DFT results

Formula & Symmetry & System & measured & Method & Remark & Result \\
\hline
hexagonal delafossite CuScO$_2$ & - & under +2.4% shear between [1$\bar{1}$00] and [11$\bar{2}$0] & - & DFT-r2SCAN & - & strain energy 1.751 meV/atom; shearing stress 1.815 GPa \\
C$_9$H$_5$N & No. 2 & ε$_{biax}$ = +1.5% in the (001) plane & - & HSE06+BSE & - & binding energy of the lowest Q = 0 exciton 1.823 eV; excitation energy of the lowest-lying bright excitonic state 2.486 eV \\
Ta$_2$AlLaO$_8$ & No. 3 & - & - & PBE0 & - & calculated bandgap energy 5.96 eV \\
W2MoS6 & - & sheet & - & DFT-HSE06 & - & ionization potential (IP) 6.20 eV \\
C$_4$H$_{10}$N$_4$Se$_2$ & No. 14 & - & - & OFR2 & doubtful: it includes the strain energy of another functional's geometry & E$_f$ -0.11 eV/atom \\
In$_4$TeSe$_2$S & No. 156 & - & - & PBEsol+D3(BJ) & doubtful: the gap is so narrow that the bands may be inverted & m$_e$* 0.07 mₑ \\
SnBePAs & No. 9 & - & - & DFT (LDA) & - & calculated E$_g$^dir 0.871 eV \\
Cu$_2$Ru$_3$Ba & No. 191 & - & - & DFT-HSE06 & - & density of states N(E) averaged over approximately E$_F$ ± 0.2 eV 0.660 states/eV per atom \\
AuAsSe & No. 11 & - & - & WC & - & density of states N(E) averaged over approximately E$_F$ ± 0.2 eV 0.456 states/eV per atom \\
SPF3 & Pnma & - & - & vdW-DF-cx & - & hole effective mass (harmonic mean over directions) 1.711 mₑ \\
Pt$_4$SrO$_8$ & No. 166 & - & - & CHGNet 0.3.0 (machine-learned potential) & - & atomic volume 15.6 A^3/atom \\
YP (yttrium phosphide) & No. 63 & - & YP (Fm-3m): volume 22.69 Å³/atom (diffraction) & DFT-HSE06 & - & atomic volume 22.2 A^3/atom \\
Pb3Cd2Se5 & R-3m & +2% uniaxial strain along [11-20] & - & DFT-HSE06 & - & length of lattice vector c 51.46 Å; D$_{calc}$ 7.689 g/cc; nearest-neighbor distance averaged over all atoms 2.945 Å; d$_{min}$(Se–first shell) 2.841 Å; maximum first-shell bond length around selenium 3.069 Å; strain averaged over the two transverse directions -0.634 % \\
MgZnPbTiO6 & R3 & on the lattice of MgZnPbMnO6 & - & DFT (LDA) & - & m$_e$* 0.48 mₑ \\
LuBaP$_2$O$_8$ & No. 164 & ε$_{biax}$ = +1% in the (0001) plane & - & DFT-r2SCAN & - & length of lattice vector a 5.410 Å; length of lattice vector c 7.500 Å; D$_{calc}$ 4.386 g/cc; nearest-neighbor distance averaged over all atoms 1.701 Å; d$_{min}$(Lu–first shell) 2.180 Å; maximum first-shell bond length around lutetium 2.180 Å \\
NaLiZnTe2 & P3m1 & -1.5% biaxial strain in the (0001) plane & - & mTASK & - & hole effective mass (harmonic mean over directions) 0.562 mₑ \\
CuAg$_7$ & No. 139 & - & - & DFT-PBEsol & doubtful & density of states N(E) averaged over approximately E$_F$ ± 0.2 eV 0.242 states/eV per atom \\
CdY & Pm-3m & on the lattice of ZnY & - & optB88-vdW & - & density of states N(E) averaged over approximately E$_F$ ± 0.2 eV 1.241 states/eV per atom; ⟨v$_F$⟩ 2.671 10⁵ m/s; VRH shear modulus G 32.69 GPa; isotropic Young's modulus in the Voigt–Reuss–Hill (VRH) scheme 88.94 GPa; single-crystal elastic constant C11 122.5 GPa; single-crystal elastic constant C12 97.78 GPa \\
In$_7$Te & No. 225 & -1.5% uniaxial strain parallel to [110] & - & DFT-PBEsol & doubtful: the k-mesh, or the interpolation on it, may be too coarse & density of states N(E) averaged over approximately E$_F$ ± 0.2 eV 0.383 states/eV per atom; strain energy 0.670 meV/atom; axial stress under uniaxial loading (tensile positive) -0.587 GPa \\
PtSnO$_4$ & No. 65 & ε$_{biax}$ = -0.75% in the (100) plane & - & DFT-r2SCAN & - & strain energy 2.450 meV/atom; mean in-plane stress σ$_∥$ (positive = tensile) -4.644 GPa \\
MgInSb & No. 160 & ε$_{biax}$ = -3.6% in the (0001) plane & - & DFT-r2SCAN & - & atomic volume 26.8 A^3/atom \\
Pb$_2$SrBaS$_4$ & No. 10 & - & - & PET-MAD-S 1.6 (machine-learned potential) & - & E$_f$ -1.58 eV/atom \\
Co5RhPt2 & P3m1 & - & - & DFT-r2SCAN & doubtful & highest spin moment of any atom 2.041 μ_B \\
CClF$_3$ (chlorotrifluoromethane) & No. 36 & P = 4 GPa & - & PBE0 & - & calculated bandgap energy 9.58 eV \\